Task: estimate the HSE06 result for Ag2InGaO4 [P-3m1, trigonal].
Answer: volume 13.4 Å³ per atom

Experiment gives KAlO2 (Pbca) a volume of 14.35 Å³/atom (300 K, diffraction).
Task: estimate the PET-MAD-S 1.6 (machine-learned potential) result for potassium metaaluminate (KAlO2) [P-3m1, trigonal].
Answer: volume 11.3 Å³ per atom

Q: What does rVV10 give for TiAs2O6ClF [P3] (remark: doubtful: it relaxed to a cell whose proportions differ from the given one's by over 8%)?
A: The volume is 16.0 Å³ per atom.

Q: What does r2SCAN give for FrBiN2 [Fd-3m]?
A: The volume is 27.3 Å³ per atom.

Experimentally, unstrained ScN (Fm-3m) has a volume of 10.94 Å³/atom (diffraction).
Q: What does HSE06 give for B1 scandium(III) nitride (+3% [111] uniaxial strain)?
A: The volume is 11.5 Å³ per atom.

Q: What does PBEsol give for Ta2Mo3 [I4/mmm, tetragonal]?
A: The volume is 16.1 Å³ per atom.

Task: estimate the rVV10 result for GeTe2 [P21/c] (at 6 GPa).
Answer: volume 27.9 Å³ per atom

Task: estimate the PBEsol result for Ta4CoCuAl4 [Amm2].
Answer: volume 15.0 Å³ per atom

Q: What does r²SCAN+D3(BJ) give for YZnAsO [R-3m, rhombohedral]?
A: The volume is 17.1 Å³ per atom.

Q: What does PBEsol+D3 give for Al2PSb [P3m1, trigonal] (P = 1 GPa)?
A: The volume is 23.9 Å³ per atom.

Q: What does MS0 give for Cr3Mo2WB6 [C2, monoclinic]?
A: The volume is 9.3 Å³ per atom.

Task: estimate the MACE-MPA-0 (machine-learned potential) result for Cu3Ir4Ga2 [P-3m1, trigonal].
Answer: volume 13.6 Å³ per atom

Q: What does GFN1-xTB (tight binding) give for SnGe [F-43m, cubic]?
A: The volume is 28.3 Å³ per atom.

In experiments on CaCd2Sb2 (P-3m1) at ambient pressure, the volume is 28.44 Å³/atom (diffraction).
Q: What does vdW-DF-cx give for CaCd2Sb2 [P-3m1, trigonal] (P = 2 GPa)?
A: The volume is 27.2 Å³ per atom.

Task: estimate the PET-MAD-S 1.6 (machine-learned potential) result for MgPbBeSnTe4 [P2/m, monoclinic].
Answer: volume 27.9 Å³ per atom

Q: What does LDA give for Cu2ZnI4 [I-42m, tetragonal]?
A: The volume is 29.4 Å³ per atom.

Q: What does WC give for chalcopyrite ZnSiP2 [I-42d] (at 10 GPa)?
A: The volume is 17.2 Å³ per atom.

Task: estimate the HSE06 result for AlGa3P3As [R3m, rhombohedral].
Answer: volume 21.0 Å³ per atom

Experimentally, unstrained VNi2 (Immm) has a volume of 11.57 Å³/atom (diffraction).
Q: What does PBEsol give for Pt2Mo-type VNi2 (biaxial ε∥ = -0.8%, (001) plane)?
A: The volume is 10.9 Å³ per atom.

As measured, unstrained AlN (P63mc) has a volume of 10.43 Å³/atom (diffraction).
Task: estimate the MEAM (force field) result for wurtzite AlN [P63mc] (+1% uniaxial strain along [0001]).
Answer: volume 10.5 Å³ per atom

Q: What does HSE06 give for Cu2HgZrSe2Te2 [Fmm2, orthorhombic] (biaxial ε∥ = -1%, (100) plane)?
A: The volume is 27.4 Å³ per atom.

Task: estimate the r2SCAN result for BaCaBi2O4I2 [Amm2, orthorhombic] (biaxial ε∥ = +1%, (001) plane).
Answer: volume 23.9 Å³ per atom

Task: estimate the r2SCAN result for TlInPd2F6 [Fm-3m, cubic].
Answer: volume 15.6 Å³ per atom

Q: What does r2SCAN give for TlPbGaBr6 [P3, trigonal]?
A: The volume is 32.6 Å³ per atom.

Q: What does r²SCAN+D3(BJ)-ATM give for Bi3AsO4F4 [P1, triclinic]?
A: The volume is 17.0 Å³ per atom.

Q: What does MACE-MPA-0 (machine-learned potential) give for InCrO2 [R-3m, rhombohedral] (biaxial ε∥ = +1%, (11-20) plane)?
A: The volume is 13.7 Å³ per atom.

Task: estimate the PBEsol result for RbKS5 [Cm, monoclinic] (P = 4.5 GPa).
Answer: volume 22.9 Å³ per atom

Q: What does LDA give for NaCaCdInBr6 [R3, rhombohedral]?
A: The volume is 28.9 Å³ per atom.

Q: What does PBEsol give for MgCdO2 [I-42d]?
A: The volume is 13.9 Å³ per atom.

Q: What does r2SCAN give for Zr5Cr [Cmmm, orthorhombic]?
A: The volume is 21.9 Å³ per atom.

Task: estimate the mBEEF result for Sc6SiGeC2 [Fm-3m, cubic].
Answer: volume 17.5 Å³ per atom

Q: What does MS-B86bl give for Y2SbSe [P4/mmm, tetragonal]?
A: The volume is 27.1 Å³ per atom.